Zr8C3O2 (C2/m) by r2SCAN meta-GGA => shear modulus 95 GPa, E 239 GPa
In1 S2 Sb1 (R-3m, rhombohedral) by r2SCAN+rVV10 => shear modulus 19 GPa, E 52 GPa
Cs3Mn2Br7 (I4/mmm) by r2SCAN+rVV10 => shear modulus 9 GPa, E 23 GPa
Al3 Pt1 Zr2 (R-3m, rhombohedral) by r2SCAN meta-GGA => shear modulus 94 GPa, E 231 GPa
collinsite (Ca2Mg(PO4)2·2H2O) by r2SCAN meta-GGA => shear modulus 52 GPa, E 131 GPa
La1 O3 Pt1 (P2_1/c, monoclinic) by r2SCAN meta-GGA => shear modulus 47 GPa, E 128 GPa
Hf1 N3 Rb1 Ti1 (Cmcm, orthorhombic) by r2SCAN meta-GGA => shear modulus 74 GPa, E 192 GPa
TaVW (I4mm) by r2SCAN meta-GGA => shear modulus 46 GPa, E 130 GPa
Ba24 Ni1 O36 Zr5 (P-3, trigonal) by r2SCAN meta-GGA => shear modulus 39 GPa, E 101 GPa
As1 Rh1 V1 (Pnma, orthorhombic) by r2SCAN meta-GGA => shear modulus 87 GPa, E 223 GPa
sodium bismuth sulfide (R-3m, rhombohedral) by r2SCAN meta-GGA => shear modulus 28 GPa, E 70 GPa
Hf2 N4 Zr1 (Cmcm, orthorhombic) by r2SCAN meta-GGA => shear modulus 139 GPa, E 351 GPa
vacancy-ordered double perovskite Rb2SnBr6 (Fm-3m) by r2SCAN+rVV10 => shear modulus 9 GPa, E 23 GPa
Cu3 Mg2 Zn1 (R-3m, rhombohedral) by r2SCAN+rVV10 => shear modulus 46 GPa, E 120 GPa
Co2 Mn3 O8 (Pmn2_1, orthorhombic) by r2SCAN meta-GGA => shear modulus 69 GPa, E 181 GPa
MgSb2Te4 (R-3m) by r2SCAN meta-GGA => shear modulus 15 GPa, E 36 GPa
InSn2Sb (I-42d) by r2SCAN+rVV10 => shear modulus 21 GPa, E 55 GPa
Bi3 Sc4 Te1 (Cmmm, orthorhombic) by r2SCAN meta-GGA => shear modulus 38 GPa, E 96 GPa
black dioptase (CuSiO3) (R-3) by r2SCAN meta-GGA => shear modulus 35 GPa, E 93 GPa
Cu1 Fe1 Ge2 Ni1 (Pmma, orthorhombic) by r2SCAN meta-GGA => shear modulus 74 GPa, E 189 GPa
Ag1 Cu1 O4 V1 (Pnma, orthorhombic) by r2SCAN+U => shear modulus 33 GPa, E 89 GPa
C40 vanadium disilicide (P6_422, hexagonal) by r2SCAN meta-GGA => shear modulus 163 GPa, E 379 GPa; vs experiment: shear modulus = 147.9 GPa (single crystal, Hill average of measured single-crystal elastic constants), Young's modulus = 342.6 GPa (single crystal, Hill average of measured single-crystal elastic constants)
Ni1 Si1 Ta1 (Pnma, orthorhombic) by r2SCAN+rVV10 => shear modulus 110 GPa, E 287 GPa
Br3 F1 U1 (C2/m, monoclinic) by r2SCAN+D4 => shear modulus 9 GPa, E 21 GPa
Ni2 Rh13 (P-1, triclinic) by r2SCAN meta-GGA => shear modulus 68 GPa, E 183 GPa
Co2 Dy2 Fe1 (Immm, orthorhombic) by r2SCAN meta-GGA => shear modulus 26 GPa, E 72 GPa
Bi2 S4 Sn3 Te2 (R-3m, rhombohedral) by r2SCAN+rVV10 => shear modulus 23 GPa, E 57 GPa
Cs3 H1 Se2 (P2_1/c, monoclinic) by r2SCAN+rVV10 => shear modulus 6 GPa, E 16 GPa
C3 Er2 Mo2 (C2/m, monoclinic) by r2SCAN meta-GGA => shear modulus 112 GPa, E 276 GPa
Hf1 Si1 W1 (Pnma, orthorhombic) by r2SCAN meta-GGA => shear modulus 119 GPa, E 301 GPa
CaAl2S4 (P-3m1) by r2SCAN+rVV10 => shear modulus 23 GPa, E 57 GPa
Cl6 Sr2 V1 (P2_1/c, monoclinic) by r2SCAN meta-GGA => shear modulus 14 GPa, E 37 GPa